Benchmark for Ac2O3 (P-3m1)

Lattice constant a: calculated: DFT-HSE06 4.077 Å; DFT-r2SCAN 4.095 Å; DFT-PBEsol 4.064 Å | lab: 4.08 Å (hexagonal); 4.078 Å (hexagonal); 4.07 Å (hexagonal La2O3 type, X-ray diffraction)
Volume: calculated: PBEsol+SOC 17.77 Å³/atom; OFR2 17.87 Å³/atom; PET-OMat-S (machine-learned potential) 18.51 Å³/atom; DFT-HSE06 18.19 Å³/atom; DFT-PBE 18.58 Å³/atom; SevenNet-l3i5 (machine-learned potential) 18.52 Å³/atom; SOGGA11 17.9 Å³/atom; DFT-r2SCAN 18.34 Å³/atom; DFT-PBEsol 17.81 Å³/atom; PET-OMat-S+D3(BJ) (machine-learned potential) 17.33 Å³/atom; r2SCAN+rVV10 18.1 Å³/atom | lab: 18.16 Å³/atom (diffraction)
Lattice constant c: calculated: DFT-r2SCAN 6.314 Å; DFT-PBEsol 6.224 Å; DFT-HSE06 6.32 Å | lab: 6.29 Å (hexagonal La2O3 type, X-ray diffraction); 6.3 Å (hexagonal)